## InGeTe3 (P-31m, no. 162), +1% biaxial strain in the (0001) plane
DFT-HSE06 results
computed band gap: 0.82 eV

## bcc Fe (Im-3m), -2.4% uniaxial strain along [111], other dimensions held
TPSS results
computed band gap: 0.00 eV
experimental value: unstrained Fe (Im-3m): band gap 0 eV (a metal, no gap)

## GdGa2 (P6/mmm, no. 191), +2% uniaxial strain along [1-100]
DFT-PBEsol results
computed band gap: 0.00 eV

## WAlO4 (Cmmm, no. 65), +1.5% biaxial strain in the (001) plane
optB88-vdW results
computed band gap: 0.00 eV

## Hg3Zn3Se4Te2 (P3m1), +1% biaxial strain in the (0001) plane
DFT-PBEsol results
computed band gap: 0.00 eV

## cobalt(III) chloride (CoCl3) (P-31m, no. 162)
GW (G0W0@HSE06) results
remark: doubtful: differences from other cells or methods may come from unequal k-meshes, smearings or other settings
computed band gap: 4.54 eV

## C4H8I4Sn (P-421c), +1.5% biaxial strain in the (110) plane, other dimensions held
DD-r²SCANH results
computed band gap: 5.68 eV

## indium arsenide (InAs) (P63/mmc, no. 194)
DFT-HSE06 results
computed band gap: 0.00 eV
experimental value: InAs (F-43m): band gap 0.35 eV (bulk)

## Ru2NiCuAl2 (P4mm, no. 99), -0.5% uniaxial strain along [100]
DFT-r2SCAN results
computed band gap: 0.00 eV

## Ti4FeAl2O (P-3m1, no. 164)
PBEsol+SOC results
computed band gap: 0.00 eV

## Rb2HgF6 (Fm-3m, no. 225), -1.6% uniaxial strain along [001]
DFT-PBEsol results
computed band gap: 0.00 eV

## silicon diselenide (SiSe2) (Ibam, no. 72), at 6 GPa
DSH results
computed band gap: 2.28 eV
experimental value: SiSe2 (phase not stated) at ambient pressure: band gap 2.4 eV

## double perovskite LiLa2RuO6, +2.4% biaxial strain in the (001) plane, other dimensions held
DFT-HSE06 results
computed band gap: 2.35 eV

## C6H8N3S5Re (P-1, no. 2)
rVV10 results
computed band gap: 1.41 eV

## Cs4Au2BiP (Amm2, no. 38)
DFT-PBEsol results
computed band gap: 0.93 eV

## Ba2Bi2O5 (P21/c, no. 14), at 1.5 GPa
r²SCANh results
computed band gap: 2.81 eV

## Ta5Mn4Ir (P4/mmm, no. 123), +2.4% uniaxial strain along [110]
vdW-DF2 results
computed band gap: 0.00 eV

## K2MnS2 (Ibam), +1.5% uniaxial strain along [100]
r²SCAN0 results
computed band gap: 3.93 eV

## carbon diselenide (CSe2) (P42/mnm, no. 136), started as P41212
DFT-HSE06 results
computed band gap: 2.56 eV

## monoclinic zinc tungstate, -1% biaxial strain in the (010) plane
GLLB-SC results
computed band gap: 4.85 eV

## Ge2S3H2 (R-3, no. 148), at 4.5 GPa
HSE06+D3 results
computed band gap: 3.05 eV

## H5NCl2 (Imm2, no. 44)
DFT (LDA) results
computed band gap: 5.15 eV

## CaTcF6 (R-3, no. 148), -2% biaxial strain in the (0001) plane
DFT-PBEsol results
computed band gap: 0.00 eV

## lanthanum cobaltite (LaCoO3) (Imma, no. 74), at 6 GPa
DFT-PBEsol results
computed band gap: 0.00 eV
experimental value: LaCoO3 (rhombohedral distorted perovskite, R-3c) at ambient pressure: band gap 0.6 eV

## Be2ZnSe3 (Cc, no. 9)
DFT-r2SCAN results
computed band gap: 3.12 eV

## SbP3N4 (Cm, no. 8)
DFT-HSE06 results
remark: doubtful: the gap is so narrow that the bands may be crossed or inverted
computed band gap: 0.14 eV

## DyRu2BP (Cmcm), -1.5% biaxial strain in the (001) plane
DFT-HSE06 results
computed band gap: 0.00 eV

## C7H5NTe5 (P-1, no. 2)
mBEEF results
remark: doubtful: the cells may differ in a second way, such as a distortion that only some of them made, so their differences needn't come from the stated change
computed band gap: 0.27 eV

## LaOsAl4 (Pmma)
DFT-HSE06 results
computed band gap: 0.00 eV

## paraelectric barium aluminate, +2.4% biaxial strain in the (0001) plane
vdW-DF-cx results
computed band gap: 3.88 eV
experimental value: unstrained BaAl2O4 (P63): band gap 5.8 eV (approximate)

## V2TiWS8 (Pmm2, no. 25)
DFT (LDA) results
computed band gap: 0.00 eV

## Pb3Cd2Se5 (R-3m, no. 166)
DFT-PBEsol results
computed band gap: 0.44 eV